Calculated properties

Task: estimate the r2SCAN result for actinium plutonium oxide (Ac2Pu2O7) [Fd-3m, cubic].
Answer: unsigned on-site spin magnetic moment (Pu, w/ SOC) 3.39 μB and net μ_spin (SOC) 3.84 μB per formula unit

Task: estimate the r2SCAN result for the Hf-Fe-Ru-Ga compound HfFeRuGa [I-4m2, tetragonal].
Answer: average Bader charge of Hf 1.46 e, average Bader charge of Fe -0.28 e, average Bader charge of Ru -1.22 e and average Bader charge of Ga 0.05 e

Q: What does r2SCAN+rVV10 give for Sr4BiAsN [Cmcm, orthorhombic]?
A: The plasma frequency ωp is 2.13 eV, the Fermi-surface rms average of vF is 3.19 ×10⁵ m/s, the resistivity–mean free path product (ρλ) is 36.9 ×10⁻¹⁶ Ω m², the plasma frequency along the direction where it is lowest is 1.49 eV, the maximum plasma energy ħω_p is 2.40 eV and the product of resistivity and electron mean free path along the most favourable axis is 29.4 ×10⁻¹⁶ Ω m².

Task: estimate the r2SCAN result for SrAlSiH [P3m1].
Answer: electron band mass 0.35 m₀

Q: What does r2SCAN give for zinc tin oxide (Zn2Sn3O8) [P63mc, hexagonal]?
A: The in-plane electron effective mass m*ab is 0.24 m₀ and the effective mass of electrons along the crystallographic c axis is 0.28 m₀.

Task: estimate the r2SCAN result for terbium rhodium carbide (Tb8Rh5C12) [C2/m, monoclinic].
Answer: density of states at the Fermi energy 0.21 per eV per atom

Q: What does r2SCAN+rVV10 give for Cs3Pr2DyS6 [C2/m]?
A: The average Bader charge of Cs is 0.79 e, the average Bader charge of Pr is 1.97 e, the average Bader charge of Dy is 1.97 e and the average Bader charge of S is -1.38 e.

Q: What does r2SCAN+rVV10 give for thallium praseodymium thulium telluride (Tl3Pr2TmTe6) [C2/m, monoclinic]?
A: The electron density-of-states effective mass is 2.6 m₀, the conduction band effective density of states Nc at 300 K is 1e+20 cm⁻³, the energy separation to the next conduction band is 0.18 eV, the hole effective mass is 0.23 m₀, the hole DOS effective mass is 0.22 m₀ and the hole effective density of states (Nv) at 300 K is 2.6e+18 cm⁻³.

Task: estimate the r2SCAN result for Ag2In6Sn [C2/m].
Answer: σ_abs/V for a small spherical nanoparticle in water at λ = 400–700 nm 9.1 μm²/μm³ and σ_abs/V for a small spherical nanoparticle in water at λ = 700–1350 nm 1.9 μm²/μm³

Task: estimate the r2SCAN result for Mg6In12Sn [R-3m].
Answer: imaginary part of the interband dielectric function at 0.5 eV 200, imaginary part of the interband dielectric function at 0.75 eV 118, imaginary part of the interband dielectric function at 1 eV 80, imaginary part of the interband dielectric function at 1.25 eV 57, imaginary part of the interband dielectric function at 1.5 eV 41 and imaginary part of the interband dielectric function at 2 eV 21

Q: What does r2SCAN give for the Y-Mg-Pd compound Y2Mg3Pd2 [C2/m, monoclinic]?
A: The density of states at the Fermi energy is 0.51 per eV per atom.

Q: What does r2SCAN give for Hf3VC2As2 [P3m1]?
A: The 5d orbital population per Hf atom (occupied states) is 3.0, the 3d orbital population per V atom (occupied states) is 3.8, the centroid of the occupied V 3d PDOS (EF = 0) is -2.12 eV, the 2p orbital population per C atom (occupied states) is 3.4, the centroid of the occupied C 2p PDOS (EF = 0) is -3.46 eV and the 4s orbital population per As atom (occupied states) is 1.5.

Q: What does r2SCAN give for the Zr-V-Ga compound ZrV2Ga2 [I4/mmm, tetragonal]?
A: The 4d orbital population per Zr atom (occupied states) is 3.1, the centroid of the occupied Zr 4d PDOS (EF = 0) is -1.85 eV, the 3d orbital population per V atom (occupied states) is 3.9, the centroid of the occupied V 3d PDOS (EF = 0) is -1.45 eV, the 4s orbital population per Ga atom (occupied states) is 1.1 and the centroid of the occupied Ga 4s PDOS (EF = 0) is -7.06 eV.

Task: estimate the r2SCAN+rVV10 result for ordered Cs0.5Rb0.5Cl3 [P2/m, monoclinic].
Answer: average Bader charge of Cs 0.88 e, average Bader charge of Rb 0.89 e and average Bader charge of Cl -0.29 e

Measurements on SnH5C2PO3 (Cc) find a volume of 11.57 Å³/atom (293 K, diffraction).
Q: What does r2SCAN+rVV10 give for SnH5C2PO3 [Cc]?
A: The average volume per atom is 11.1 A^3/atom.

Task: estimate the r2SCAN result for Sc2Pd4GeSi [Amm2, orthorhombic].
Answer: Sc 3d partial density of states at the Fermi level per eV per Sc atom 0.56, Pd 4d partial density of states at the Fermi level per eV per Pd atom 0.19, Ge 4s partial density of states at the Fermi level per eV per Ge atom 0.021, Ge 4p partial density of states at the Fermi level per eV per Ge atom 0.40 and Si 3p partial density of states at the Fermi level per eV per Si atom 0.40